KMgP (P4/nmm); PBEsol (remark: without LO-TO splitting); ω<sub>max</sub>(Γ): 341 cm^-1
ordered AlP<sub>0.5</sub>As<sub>0.5</sub> (P-4m2, #115); PBEsol (remark: without LO-TO splitting); ω<sub>max</sub>(Γ): 414 cm^-1
L12 ScAl<sub>3</sub> (Pm-3m, #221), at 5 GPa; PET-MAD-S 1.6 (machine-learned potential) (remark: without LO-TO splitting); ω<sub>max</sub>(Γ): 370 cm^-1
palladinite (PdO); PET-OMAD-S (machine-learned potential) (remark: without LO-TO splitting); ω<sub>max</sub>(Γ): 623 cm^-1; vs measured: highest zone-centre phonon 651 cm⁻¹ (single crystal, polarized Raman scattering)
ordered Ta<sub>0.5</sub>Nb<sub>0.5</sub>Si (P-6m2, #187); PBEsol (remark: without LO-TO splitting); ω<sub>max</sub>(Γ): 460 cm^-1
BeAu (Pm-3m, #221); PBEsol (remark: without LO-TO splitting); ω<sub>max</sub>(Γ): 283 cm^-1
Si2N2O (Cmc21), at 8 GPa; PET-OMAD-S (machine-learned potential) (remark: without LO-TO splitting); ω<sub>max</sub>(Γ): 1060 cm^-1
ordered Mg<sub>0.5</sub>Zn<sub>0.5</sub>O (R3m, #160), -0.75% biaxial strain in the (0001) plane; PET-MAD-S 1.6 (machine-learned potential) (remark: without LO-TO splitting); ω<sub>max</sub>(Γ): 566 cm^-1
half-Heusler VFeSb, at 6 GPa; PBEsol (remark: without LO-TO splitting); ω<sub>max</sub>(Γ): 300 cm^-1
dhcp Ag, started as P63/mmc; PBEsol (remark: without LO-TO splitting); ω<sub>max</sub>(Γ): 180 cm^-1
CaZn<sub>2</sub>Sb<sub>2</sub> (P-3m1, #164), at 6 GPa; PBEsol (remark: without LO-TO splitting); ω<sub>max</sub>(Γ): 213 cm^-1
Co<sub>2</sub>P (Fm-3m, #225); PBEsol (remark: without LO-TO splitting); ω<sub>max</sub>(Γ): 418 cm^-1